hybrid DFT (HSE06) gives cubic YbIn (Pm-3m) a density of states within about 0.4 eV of the Fermi level of 0.417 states/eV per atom.

r2SCAN+rVV10 gives a 2D sheet of monoclinic FeNiSe4 (C2/m) (2 monolayers) a mean distance to the nearest neighbour of 2.383 Å, a height between the outermost atoms of 7.991 Å and a mean spacing of the layers of 5.341 Å.

hybrid DFT (HSE06) gives a (100) film of RuRh4Pt4 (about 8 Å thick (on the ordered crystal's own axes), with Pd for the outermost Pt) a theoretical band gap of 0.00 eV.

PBEsol+SOC predicts that the neutral Cd(Sn) defect in orthorhombic Mg3CdSn2O8 (Imm2) (calculated in a cell of 28 atoms) (remark: doubtful: the moment doesn't fit the electron count, so bands are partly filled on this k-mesh) has a net spin moment of the cell of 1.781 μB, a largest spin moment on one atom of 0.255 μB and a largest orbital moment on one atom, in size of 0.021 μB.

DFT (PBEsol) predicts that the Si(Sb) defect in monoclinic Cs2SnSb2 (C2/c) (substituted fraction x = 1/12) has a substitution energy of 1.50 eV.

vdW-DF3-opt1 predicts that orthorhombic Sc2Ag2Al (Cmmm) (remark: doubtful: it includes the strain energy of another functional's geometry) has a formation energy of -0.33 eV per atom.

DFT (r2SCAN) gives the neutral v(Hf) defect in rhombohedral HfTi3CrC5 (R3m) (40-atom simulation cell, with respect to the elemental phases) (remark: doubtful: the cells may be in different spin or electronic states, so their differences needn't come from the stated change) a formation energy of 7.16 eV.

DFT (PBEsol) gives the neutral Pd(Hf) defect in hexagonal HfPdNiAl (P63mc) (32-atom simulation cell, with respect to the elemental phases) a formation energy of 1.76 eV.

TASK gives the (001) surface of cubic ytterbium dodecaboride (Fm-3m) (d_slab = 11.2 Å) (remark: 4f levels left out) a theoretical band gap of 0.00 eV. Experiment gives bulk YbB12 (cubic, NaCl-type arrangement of Yb and B12 cubo-octahedra, Fm-3m) a band gap of 0.01 eV (single crystal, dc resistivity).

DFT (LDA) gives a vanadium substitutional in cubic copper (Fm-3m) (x_V = 12.5%) a density of states within about 0.4 eV of the Fermi level of 0.674 states/eV per atom, a spin polarisation near the Fermi level of 39.50 %, a net spin moment of the cell of 2.673 μB and a largest spin moment on one atom of 1.837 μB.

PBEsol+D3(BJ) predicts that the (100) surface of tetragonal Cd2SeTe (P4/nmm) (d_slab = 8.3 Å) has an ionization potential of 4.85 eV.

r2SCAN+D3(BJ) gives Zr substituting for Mo in Mo (Im-3m) (1 in 32) a density of states within about 0.4 eV of the Fermi level of 0.588 states/eV per atom.